Calculated properties

Crystal  Space group  Case  expt.  Functional  Remark  Result
HgTe  -  (110) slab, about 12 Å thick, with Se for the outermost Te  -  DFT-PBEsol  -  EA 4.86 eV
orthorhombic PdSe2  -  neutral selenium-on-palladium antisite defect, 24-atom cell  -  rVV10  doubtful: the average over energy may be far from the value at the Fermi level itself, and can even change the other way  density of states within about 0.4 eV of the Fermi energy 0.563 states/eV per atom
WO3  P2_1/c, No. 14  -  WO3 (P4/nmm): volume = 13.83 Å³/atom (diffraction)  DFT-PBEsol  -  mean atomic volume 13.5 Å³ per atom
MoWTaN3  Pmn2_1, No. 31  neutral nitrogen vacancy (next to 2 Mo, 3 Ta and 1 W), 24-atom cell, from the pure elements  -  DFT-PBEsol  -  defect formation enthalpy ΔHf 2.08 eV
HfSiC2  P1  B substituting for C (site 6 of 8), 1 in 16  -  DFT (LDA)  doubtful: it includes the strain energy of another functional's geometry  substitutional energy 1.34 eV
WVN2  P-6m2, No. 187  -  -  DFT-PBE  -  bulk modulus K 352 GPa
Al4GaInN6  Cm, No. 8  sulfur-for-nitrogen substitution (site 5 of 6), 16.7% S  -  DFT-PBE  doubtful  total spin moment per cell 0.440 Bohr magnetons; maximum local spin moment 0.070 Bohr magnetons
Ga3PAsSb(11-20) surface  P3m1, No. 156  8.1 Å film  -  HSEsol  -  ionization potential 5.34 eV
L11 NiCu  R-3m  (11-20) surface, 7.4 Å film  -  BLYP  -  density of states within about 0.2 eV of the Fermi energy 0.991 states/eV per atom; spin polarisation near the Fermi level -60.96 %; maximum local spin moment 0.549 Bohr magnetons
IrRuSi4(11-20) surface  R-3m, No. 166  3.8 Å film  -  DFT-PBEsol  -  nearest-neighbor distance averaged over all atoms 2.350 angstrom; z_max − z_min of the slab's atomic positions 2.417 angstrom; separation of the closest pair of atoms 2.317 angstrom
SnGe  R-3m, No. 166  tantalum-for-tin substitution, 1 in 14  -  DFT-PBEsol  -  a 4.302 angstrom; unit-cell parameter c 21.24 angstrom; average distance from the dopant site to its 4 nearest neighbors 2.585 angstrom; lattice volume change on a per-atom basis -0.732 %
Co4Fe  Immm, No. 71  -  -  vdW-DF-cx  doubtful: it includes the strain energy of another functional's geometry  formation energy per atom 0.04 eV per atom
HgCdMg2I8  Pm, No. 6  -  -  PET-MAD-S 1.6+D3(BJ) (machine-learned potential)  -  formation energy per atom -1.09 eV per atom
SnLiNa2  P6_3/mmc, No. 194  -  -  DFT (LDA)  -  minimum optical phonon frequency ω_min at the Γ point (imaginary modes negative) 48.67 cm^-1
CdP2  Pna21  neutral P vacancy (site 1 of 2), 24-atom cell, P-rich  -  PET-OMat-S (machine-learned potential)  -  defect formation enthalpy ΔHf 1.70 eV
CdZnSiO4  I212121  P substituting for O (site 2 of 2), 1 in 16  -  DFT-PBEsol  -  total spin moment per cell 1 Bohr magnetons; maximum local spin moment 0.310 Bohr magnetons
Mg2ZnO3  Immm  -  -  PBE+D3(BJ)  -  calculated direct band gap 3.266 eV
epsilon-ZrH2  -  nitrogen-for-hydrogen substitution, 1 in 32  -  DFT (LDA)  -  density of states within about 0.4 eV of the Fermi energy 0.307 states/eV per atom
Ge3Si3N8  P31c, No. 159  neutral nitrogen vacancy (next to 3 Si), 28-atom cell  -  revPBE  doubtful  total spin moment per cell 1 Bohr magnetons
6R-PbI2  R-3m  sheet, 2 layers  -  DFT (LDA)  -  ionization potential 6.27 eV
B20 MnSi  P213  (001) surface, 9.0 Å film  -  DFT-PBE  -  density of states within about 0.2 eV of the Fermi energy 0.549 states/eV per atom; spin polarisation near the Fermi level -38.65 %; maximum local spin moment 2.802 Bohr magnetons
SnAgLiSbAs  Pmm2, No. 25  -  -  WC  -  density of states within about 0.4 eV of the Fermi energy 0.218 states/eV per atom
AgAl  Pm  Zn substituting for Ag (site 3 of 4), under +1.5% of biaxial strain in the (001) plane, 25% Zn  -  PBEsol+D3(BJ)  doubtful: the k-mesh, or the interpolation on it, may be too coarse  density of states within about 0.4 eV of the Fermi energy 0.344 states/eV per atom
AlInN2  P-4m2  -  -  PW91  doubtful: it includes the strain energy of another functional's geometry  mixing energy relative to InN and AlN in the F-43m structure 61.75 meV per atom